Calculated properties

LuInGa₂O₆ (No. 164) by r²SCAN → V/N 11.7 A^3/atom
GaAl₄ (No. 139) by MACE-MPA-0 (machine-learned potential) (remark: without LO-TO splitting) → highest phonon wavenumber at q = 0 (without LO–TO splitting) 264 cm-1
SnC (P63mc), +3% biaxial strain in the (0001) plane by GGA-PBEsol → average electron effective mass 0.06 m_e
PbSnP₂ (No. 160) by LDA → lowest Γ-point phonon frequency excluding acoustic modes (imaginary reported as negative) 37.42 cm-1
Cs2CuF4 (I4/mmm) by LDA → computed E_gap 0.00 eV
Li4CuFeO4 (P2/m) by LDA+U → net magnetization 0.48 μB/atom
CaSrHfSnO₆ (No. 47) by HSE06@PBE → computed E_gap 5.34 eV
PtCo2NiSi8 (R3m) by GGA-PBE → V/N 13.8 A^3/atom
K₂Mg₃Ga₃ (No. 160) by PW91 → density of states within about 0.2 eV of the Fermi energy 0.334 states/eV per atom
CoPtCu (No. 156), -1.6% isotropic strain within the (0001) plane by LDA → density of states within about 0.2 eV of the Fermi energy 0.905 states/eV per atom, average Fermi velocity 3.793 10⁵ m/s, degree of spin polarisation around EF -61.36 %, maximum local spin moment 1.660 μB
Al₃B₃N₄As₂ (No. 156) by revTPSS (remark: doubtful: it includes the strain energy of another functional's geometry) → ΔHf -0.07 eV/atom
lead selenide (PbSe) (No. 63) by rVV10 → ΔHf -0.53 eV/atom [experiment: PbSe (Fm-3m): formation enthalpy -102.9 kJ/mol (298 K)]
MnFe₂Co₂ (No. 69), +0.75% isotropic strain within the (001) plane by GGA-PBEsol (remark: doubtful) → energy difference ΔE with respect to the unstrained lattice 1.346 meV atom⁻¹
InGaO₃ (No. 194), -0.8% isotropic strain within the (0001) plane by GGA-PBE → hole eff. mass (directional harmonic avg.) 1.624 m_e, energy difference ΔE with respect to the unstrained lattice 1.501 meV atom⁻¹, mean in-plane stress σ∥ (positive = tensile) -2.343 GPa
Fe₂RhPd (No. 123) by MACE-MPA-0 (machine-learned potential) (remark: not the ground state) → lowest Γ-point phonon frequency excluding acoustic modes (imaginary reported as negative) 95.82 cm-1
39R-SiC (R3m) by GFN1-xTB (tight binding) → average electron effective mass 0.66 m_e [experiment: SiC (alpha, wurtzite, P63mc): electron mass 0.6 m_e (300 K)]
Heusler TaRu₂Al (No. 225), at 5 GPa by GGA-PBE → lattice constant a 6.143 Å, theoretical density 11.75 g/cm^3, mean NN distance 2.660 Å, minimum first-shell distance around Ta 2.660 Å, maximum first-shell bond length around tantalum 2.660 Å, (V − V0)/V0 -1.955 % [experiment: TaRu2Al (Fm-3m) at ambient pressure: a = 6.13 Å (powder X-ray diffraction)]
tantalum pentoxide (Ta₂O₅) (No. 65), ε_biax = +1.6% in the (001) plane, all other strains zero by GGA-PBEsol → energy difference ΔE with respect to the unstrained lattice 12.47 meV atom⁻¹, mean in-plane stress σ∥ (positive = tensile) 8.699 GPa
WMoTe₄ (No. 164), +1.6% isotropic strain within the (0001) plane by LDA (remark: doubtful) → average electron effective mass 0.54 m_e
Zn₃PAs (No. 25) by GGA-PBEsol → V/N 18.7 A^3/atom
TiSnPt₂S₈ (No. 12) by MACE-MPA-0 (machine-learned potential) → lowest Γ-point phonon frequency excluding acoustic modes (imaginary reported as negative) -76.20 cm-1
B₃As₂Sb (No. 156), -2.4% uniaxial strain parallel to [0001] by HSE06@PBE → computed lowest direct band-gap energy E_dir 2.144 eV
gallium phosphide (GaP), -1% isotropic strain within the (110) plane by GW (G0W0@PBE) → computed lowest direct band-gap energy E_dir 2.857 eV [experiment: unstrained GaP (F-43m): smallest direct gap 2.74 eV]
GaAl₄P₅ (No. 44) by GFN1-xTB (tight binding) → lowest Γ-point phonon frequency excluding acoustic modes (imaginary reported as negative) 81.96 cm-1
P, sheet by rev-vdW-DF2 → ionization potential 5.34 eV
Ag₇Cu₅Sn₃Sb (No. 25), under +1.12% shear between [001] and [010] by LDA → density of states within about 0.4 eV of the Fermi energy 0.265 states/eV per atom
Y₂ScInN₄ (No. 160) by PET-OMAD-S (machine-learned potential) → ΔHf -1.40 eV/atom
gallium arsenide (GaAs) by GGA-PBE → V/N 23.7 A^3/atom [experiment: volume 22.59 Å³/atom (diffraction)]
Hf₃Nb₃C₄ (No. 156), at 12 GPa by r²SCAN → V/N 13.3 A^3/atom
lithium metathioborate (LiBS₂) (No. 156), +1% uniaxial strain parallel to [0001] by GGA-PBEsol → average electron effective mass 0.39 m_e
Ta₃CN₂ (No. 12), +1% uniaxial strain parallel to [100] by PET-OMAD-S (machine-learned potential) → energy difference ΔE with respect to the unstrained lattice 1.303 meV atom⁻¹, uniaxial stress (+ tensile, − compressive) 3.817 GPa
zinc hexafluorostannate (ZnSnF₆) (No. 6), +2% isotropic strain within the (100) plane by SevenNet-0+D3(BJ) (machine-learned potential) → energy difference ΔE with respect to the unstrained lattice 2.841 meV atom⁻¹, mean in-plane stress σ∥ (positive = tensile) 1.655 GPa